compound & space group & system & measured & functional & remark & result \\
\hline
TaWMoRu & F$\bar{4}$3m, #216 & - & - & DFT (r2SCAN) & - & stiffness matrix element C44 117.4 GPa; ħω_p (directional average) 4.782 eV; product of resistivity and electron mean free path, averaged over directions 10.11 10⁻¹⁶ Ω m²; VRH Poisson's ratio 0.308; isotropic aggregate V$_{P}$ 5.495 km/s; transverse acoustic velocity v$_{T}$ in polycrystalline form 2.893 km/s \\
TiHfCP & P4/mmm, #123 & - & - & SevenNet-0 (machine-learned potential) & - & bulk elastic modulus 193 GPa \\
TiMoN$_{2}$ & P6$_{3}$/mmc, #194 & - & - & PET-OMat-S (machine-learned potential) & - & stiffness matrix element C44 214.9 GPa; VRH Poisson's ratio 0.226; isotropic aggregate V$_{P}$ 8.924 km/s; transverse acoustic velocity v$_{T}$ in polycrystalline form 5.310 km/s; elastic Debye temperature θ$_{D}$ 816.5 K \\
TiNbRu$_{2}$ & P4/mmm, #123 & - & - & DFT (r2SCAN) & - & formation energy -0.6 eV atom⁻¹ \\
beta-SrCN2 & R-3m & -1.6% biaxial strain in the (0001) plane & - & DFT-PBEsol & without LO-TO splitting & highest-frequency Γ mode without LO–TO splitting 2056 1/cm \\
LiPbF3 & Pm-3m & - & - & DFT-PBEsol & - & formation energy -2.6 eV atom⁻¹ \\
MgGeO2 & R-3m & - & - & DFT-PBEsol & without LO-TO splitting & highest-frequency Γ mode without LO–TO splitting 485 1/cm \\
NiGa2 & P-3m1 & - & - & DFT-PBE & - & lowest zone-centre optic mode frequency (negative when imaginary) 60.88 1/cm \\
B2 YAu & Pm-3m & - & - & PET-OMAD-S (machine-learned potential) & - & bulk elastic modulus 89 GPa \\
hcp Zn & P6$_{3}$/mmc, #194 & - & - & DFT-PBE & - & electronic density of states near the Fermi level (within about 0.2 eV) 0.203 states/eV per atom; average electron speed at the Fermi level 13.63 10⁵ m/s \\
wurtzite ZnS & - & - & ZnS (phase not stated): hole mobility 10 cm²/(V s) (300 K, high-purity), hole mobility 10 cm²/(V s) (300 K, high purity); ZnS (sphalerite, F-43m): electron mobility 180 cm²/(V s) (298 K); ZnS (wurtzite, P63mc): electron mobility 165 cm²/(V s) (along c, drift mobility); ZnS (α, wurtzite, P63mc): electron mobility 165 cm²/(V s) (in the basal plane); ZnS (β, zincblende, F-43m): hole mobility 10 cm²/(V s) & PBEsol on HSE06 bands+SOC & - & directionally averaged electron mobility at room temperature 455.8 cm²/Vs; in-plane (basal) electron mobility at room temperature 449.5 cm²/Vs; electron mobility along the c axis at room temperature 468.2 cm²/Vs; p-type carrier mobility at room temperature (orientational average) 41.00 cm²/Vs; hole mobility perpendicular to the c axis at room temperature 46.17 cm²/Vs; μ$_{h}$ (∥ c, 300 K) 30.66 cm²/Vs \\
Ca$_{2}$Pb & Fm$\bar{3}$m, #225 & - & - & DFT-PBEsol & - & volume 36 Å3/atom \\
Ti2MoCN2 & I4mm & - & - & PBE+rVV10L & - & electronic density of states near the Fermi level (within about 0.2 eV) 0.438 states/eV per atom \\
rock-salt ZrC & Fm-3m & +0.75% biaxial strain in the (001) plane & - & PET-OMAD-S (machine-learned potential) & - & E$_{strain}$ 2.398 meV atom⁻¹; average of the two in-plane principal stresses (tension taken as positive) 4.038 GPa \\
B2 W$_{0.5}$Mo$_{0.5}$ & Pm$\bar{3}$m, #221 & - & - & DFT (r2SCAN) & - & electronic density of states near the Fermi level (within about 0.2 eV) 0.469 states/eV per atom; average electron speed at the Fermi level 6.530 10⁵ m/s \\
beta-Sn & I4$_{1}$/amd, #141 & (001) in-plane biaxial strain of +0.8% & unstrained Sn (I41/amd): volume 27.05 Å³/atom (diffraction) & PBE+D3(BJ) & - & volume 27 Å3/atom \\
B$_{2}$NAs & P$\bar{4}$m2, #115 & (001) in-plane biaxial strain of -2% & - & DFT (r2SCAN) & doubtful: the gap is so narrow that the bands may be crossed or inverted & calculated lowest direct band-gap energy E$_{dir}$ 0.104 eV \\
fluorite CdF$_{2}$ & Fm$\bar{3}$m, #225 & 2.5 GPa & CdF2 (Fm-3m) at ambient pressure: smallest direct gap 8.7 eV & GW (G0W0@PBE) & - & calculated lowest direct band-gap energy E$_{dir}$ 6.429 eV \\
K$_{2}$NaInF$_{6}$ & Fm$\bar{3}$m, #225 & - & - & HSE06@PBE & - & calculated band gap 7.7 eV \\
CaMg2As2 & P-3m1 & - & - & DFT-PBEsol & - & static refractive index n(0) averaged over directions 3.025 \\
Pt$_{2}$Ga$_{3}$ & P$\bar{3}$m1, #164 & - & - & PET-OMAD-S (machine-learned potential) & - & bulk elastic modulus 139 GPa \\
Al3InP4 & P-43m & - & - & DFT-PBEsol & - & D$_{calc}$ 3.076 g/cm3; mean nearest-neighbour distance 2.395 Å; a 5.567 Å; mean In–neighbor distance (4 nearest neighbors) 2.514 Å; mean Al–neighbor distance (4 nearest neighbors) 2.378 Å \\
SrF$_{2}$ & Fm$\bar{3}$m, #225 & in the HgF$_{2}$ lattice & - & optB88-vdW & - & m$_{e}$* 0.51 m_0 \\
ZrNbN$_{2}$ & P$\bar{6}$m2, #187 & - & - & DFT-PBEsol & - & calculated band gap 0.0 eV \\
O3-NaCoO$_{2}$ & R$\bar{3}$m, #166 & - & - & B3LYP & - & calculated lowest direct band-gap energy E$_{dir}$ 4.245 eV \\
antifluorite Rb2S & Fm-3m & - & - & PBE0@PBE & - & calculated band gap 3.7 eV \\
LiNi2Sn & Fm-3m & - & volume 13.25 Å³/atom (diffraction) & DFT (r2SCAN) & - & volume 13 Å3/atom \\
zincblende ZnSe & F$\bar{4}$3m, #216 & (111) in-plane biaxial strain of +2% & ZnSe (F-43m): band gap 2.7 eV (p-type) & GW (G0W0@PBE) & - & calculated lowest direct band-gap energy E$_{dir}$ 1.869 eV \\
LiPGeO4 & I-4 & - & - & PET-MAD-S 1.6 (machine-learned potential) & without LO-TO splitting & highest-frequency Γ mode without LO–TO splitting 965 1/cm \\
zinc-blende FeN & F-43m & - & - & DFT-PBEsol & - & electronic density of states near the Fermi level (within about 0.2 eV) 0.645 states/eV per atom; average electron speed at the Fermi level 3.708 10⁵ m/s; modulus of rigidity (Hill average) 77.98 GPa; Young's modulus (Voigt–Reuss–Hill average) 215.4 GPa; stiffness matrix element C11 364.4 GPa; stiffness matrix element C12 270.5 GPa \\
HfTiC & Cmmm, #65 & - & - & DFT (LDA) & - & electronic density of states near the Fermi level (within about 0.2 eV) 0.616 states/eV per atom \\
C15 TaV2 & Fd-3m & +1% biaxial strain in the (001) plane & unstrained TaV2 (C-15, Fd-3m): band gap 0 eV (a metal, no gap) & DFT-PBE & - & calculated band gap 0.0 eV \\